Calculated properties

formula & space group & case & functional & volume per atom [Å³/atom] & experimental value \\
\hline
SnSi4C5 & R3m & +3% biaxial strain in the (0001) plane & LDA & 11.7 & - \\
ordered Sn0.4Ge0.3Si0.3 & R3m, #160 & - & PBE & 27.8 & - \\
ordered Ga0.5Al0.5N & R3m, #160 & - & LDA & 10.7 & - \\
cubic RuSe2 & - & - & PET-OMAD-S (machine-learned potential) & 17.2 & volume = 17.42 Å³/atom (diffraction) \\
Sr2BiNbO6 & Amm2, #38 & - & SevenNet-0+D3(BJ) (machine-learned potential) & 23.3 & - \\
MnSe & I-4m2, #119 & -1% biaxial strain in the (110) plane & PBE & 24.3 & unstrained MnSe (P63mc): volume = 24.70 Å³/atom (diffraction) \\
SrBaZr2O6 & P4/mmm & +0.75% uniaxial strain along [100] & r2SCAN & 14.7 & - \\
ordered Zn0.5Cd0.5S0.5Se0.5 & Pm, #6 & - & Stillinger-Weber (force field) & 23.7 & - \\
D022 VAl3 & - & - & PET-MAD-S 1.6 (machine-learned potential) & 14.4 & - \\
MoSTe & R3m, #160 & -2.4% biaxial strain in the (0001) plane & rev-vdW-DF2 & 20.5 & - \\
Mn3Co2Ni & P4/mmm, #123 & - & MEAM (force field) & 11.5 & - \\
PtTe & P42/mmc & - & WC & 26.5 & PtTe (P63/mmc): volume = 19.93 Å³/atom (diffraction) \\